DFT results

[SCAN] AuIn2 [Fm-3m, no. 225]: average volume per atom = 22.8 Å³/atom; vs experiment: volume 22.91 Å³/atom (diffraction)
[DFT (PBEsol)] marcasite-type ruthenium diarsenide: average volume per atom = 16.6 Å³/atom; vs experiment: volume 16.61 Å³/atom (diffraction)
[DFT (r2SCAN)] CoPt3 [Pm-3m]: magnetization M = 0.77 μB per atom; vs experiment: saturation moment per atom 0.7 μB
[revPBE] jamesonite FePb4S14Sb6 (remark: it relaxed far from the starting structure; in its own antiferromagnetic order): magnetization M = 0.00 μB per atom
[DFT (PBE)] CdI2-type TiCl2 [P-3m1]: average volume per atom = 24.3 Å³/atom
[r2SCAN0] BaB6 [Pm-3m]: elastic stiffness coefficient c33 = 414 GPa, elastic stiffness coefficient c44 = 120 GPa, elastic stiffness coefficient c66 = 120 GPa
[SCAN] Th3P4-type La3Te4: average volume per atom = 32.5 Å³/atom; vs experiment: volume 31.79 Å³/atom (diffraction)
[r2SCAN+rVV10] pyrite-type osmium disulfide [Pa-3, no. 205]: average volume per atom = 14.8 Å³/atom; vs experiment: volume 14.79 Å³/atom (diffraction)
[SCAN] SrCrO4 (strontium chromate) [P21/c, no. 14]: theoretical direct band gap = 3.16 eV
[hybrid DFT (HSE06)] CsGdTe3Zn [Cmcm, no. 63]: spin moment of gadolinium = 7.04 μB
[vdW-DF3-opt2] rock-salt rubidium bromide: longitudinal sound speed c_l = 2.71 km s⁻¹, transverse sound velocity v_t = 1.47 km s⁻¹, T_D = 133 K; vs experiment: longitudinal speed of sound 2.587 km/s (NaCl structure, polycrystal, derived from elastic constants and density, VRH average), transverse speed of sound 1.4 km/s (at 298 K), Debye temperature 134 K (rocksalt, calorimetric, low-temperature limit)
[r2SCAN+D3] ZrAu2 [I4/mmm]: E_f = -0.64 eV/atom
[revTPSS] terbium iron garnet (Tb3Fe5O12): bulk modulus B_0 = 159 GPa
[hybrid DFT (HSE06)] MoO7SeZn2 [P21, no. 4], on the r2SCAN structure: theoretical direct band gap = 5.30 eV
[B3LYP] BaHgS2 [Pmc21]: theoretical band gap = 2.30 eV
[MS2] rock-salt sodium fluoride: elastic stiffness coefficient c33 = 110 GPa, elastic stiffness coefficient c44 = 28.1 GPa, elastic stiffness coefficient c66 = 28.1 GPa; vs experiment: C44 28 GPa (single crystal, 298 K, adiabatic)
[DFT (r2SCAN)] rhombohedral bismuth triiodide [R-3, no. 148]: cohesive energy per atom = 2.05 eV/atom; vs experiment: cohesive energy 1.62 eV per atom (heats of formation)
[rVV10] cubic barium stannate: average volume per atom = 14.7 Å³/atom; vs experiment: volume 13.87 Å³/atom (diffraction)
[r2SCAN+D4] LaCuOTe [P4/nmm]: average volume per atom = 20.2 Å³/atom
[DFT-LDA] calcite-type iron borate: magnetization M = 0.20 μB per atom
[revPBE] B3Ca5FO9 [Cm, no. 8]: lattice constant a = 8.258 Å, unit-cell edge length b = 16.384 Å, c-axis length = 3.612 Å, β angle = 100.88 °; vs experiment: a = 8.129, b = 16.051, c = 3.539 Å (diffraction structure determination, on the paper's own axes)
[optB86b-vdW] monoclinic Al13Fe4: spin moment of iron = 0.00 μB
[DFT (PBE)] beta-silver molybdate (remark: of the electrons alone, at long wavelengths): optical index n = 2.25, optical birefringence = 0.000
[revPBE] corundum-type Mg4Nb2O9: E_f = -2.58 eV/atom; vs experiment: formation enthalpy -3.057 eV/atom (powder, DSC heat of reaction of MgO with Nb2O5)